With GGA-PBEsol, we obtain for orthorhombic ZrPtSi$_4$ (Amm2) a volume of 15.2 Å3/atom.
Calculations on rhombohedral Co$_3$NiSi$_4$ (R3) with MACE-MPA-0 (machine-learned potential) yield a volume of 10.8 Å3/atom.
With MACE-MPA-0+D3(BJ) (machine-learned potential), we obtain for K2CaC2O6 (R-3m) (+3% uniaxial strain along [1-100]) a volume of 14.2 Å3/atom. When unstrained K2CaC2O6 (R-3m) is measured, the volume is 13.80 Å³/atom (diffraction).
With SevenNet-0 (machine-learned potential), we obtain for monoclinic SiSn (Cm) (+1.5% uniaxial strain along [010]) a volume of 27.4 Å3/atom.
With GFN1-xTB (tight binding), we obtain for monoclinic W$_2$SSe$_3$ (P2/m) (+1% biaxial strain in the (001) plane) a volume of 18.7 Å3/atom.
Calculations on monoclinic Ti$_3$SeS$_2$ (Cm) (+1.6% uniaxial strain along [100]) with CHGNet 0.3.0 (machine-learned potential) yield a volume of 15.8 Å3/atom.
With PET-MAD-S 1.6 (machine-learned potential), we obtain for hexagonal TaNbC$_2$ (P$\bar{6}$) a volume of 12.2 Å3/atom.
With PBE+D3(BJ), we obtain for cubic InS (Fm$\bar{3}$m) a volume of 22.2 Å3/atom. Experimentally, InS (Pnnm) has a volume of 23.29 Å³/atom (diffraction).
Calculations on trigonal Sn$_2$PtSe$_6$ (P$\bar{3}$m1) (at 6 GPa) with PET-OMat-S+D3(BJ) (machine-learned potential) yield a volume of 21.1 Å3/atom.
With GGA-PBE, we obtain for rhombohedral In$_3$AlAs$_4$ (R3m) a volume of 28.2 Å3/atom.
With PET-OMat-S (machine-learned potential), we obtain for monoclinic HfTi$_2$NiSi$_4$ (Pm) (-2% biaxial strain in the (010) plane) a volume of 14.5 Å3/atom.
Calculations on hexagonal ZrHfN$_2$ (P$\bar{6}$m2) with MACE-MPA-0 (machine-learned potential) yield a volume of 12.0 Å3/atom.
With GGA-PBE, we obtain for tetragonal LaC$_2$ a volume of 17.1 Å3/atom. In the lab, it shows a volume of 16.95 Å³/atom (diffraction).
With GGA-PBEsol, we obtain for orthorhombic BaCaTi$_2$O$_6$ (Pmm2) a volume of 12.2 Å3/atom.
With PET-OMat-S (machine-learned potential), we obtain for orthorhombic CoB (Pnma) (at 20 GPa) a volume of 7.3 Å3/atom. Experimentally, CoB (Pnma) at ambient pressure has a volume of 7.86 Å³/atom (diffraction).
Calculations on cubic Li$_2$AuSn (F$\bar{4}$3m) (at 5 GPa) with r2SCAN+SOC yield a volume of 15.8 Å3/atom. When Li2AuSn (F-43m) at ambient pressure is measured, the volume is 16.68 Å³/atom (diffraction).